Simulation summary

In-Sn compound In₄Sn (C2/m, monoclinic), -1.5% biaxial strain in the (001) plane
functional: DFT-PBE
cell volume per atom: 26.8 Å3/atom

calcite-type nickelous carbonate
functional: MACE-MPA-0 (machine-learned potential)
remark: not the ground state
cell volume per atom: 9.2 Å3/atom
experimental value: volume = 8.98 Å³/atom (diffraction)

Ti-W-Rh compound TiWRh₂ (P4/mmm, tetragonal)
functional: DFT-PBEsol
cell volume per atom: 14.4 Å3/atom

Fe-Pt-Pd-Ni compound FePtPdNi (Pmmm, orthorhombic), -0.75% biaxial strain in the (010) plane
functional: PET-OMat-S (machine-learned potential)
cell volume per atom: 13.5 Å3/atom

AlGa₇P₆Sb₂ (Pm, monoclinic), -2% biaxial strain in the (001) plane
functional: GFN1-xTB (tight binding)
cell volume per atom: 23.1 Å3/atom

hafnium tin titanium nitride (HfSnTiN₃) (P3m1, trigonal)
functional: DFT-r2SCAN
cell volume per atom: 13.5 Å3/atom

indium gallium aluminum nitride (InGaAlN₃) (P3m1, trigonal)
functional: DFT (LDA)
cell volume per atom: 12.2 Å3/atom

Fe-Mn compound Fe₁₃Mn₃ (P4/mmm, tetragonal)
functional: MEAM (force field)
cell volume per atom: 11.8 Å3/atom

vanadium bismuth aluminum oxide (VBiAl₂O₆) (R3, rhombohedral)
functional: DFT-PBE
cell volume per atom: 10.6 Å3/atom

BaSrHf2O6 (P4/mmm), at 2.5 GPa
functional: DFT-PBEsol
cell volume per atom: 13.9 Å3/atom

Ni-Pt compound NiPt (R-3m, rhombohedral)
functional: DFT-PBEsol
cell volume per atom: 13.1 Å3/atom

Hf2ZrMoN4 (Pmm2)
functional: DFT-PBE
cell volume per atom: 11.5 Å3/atom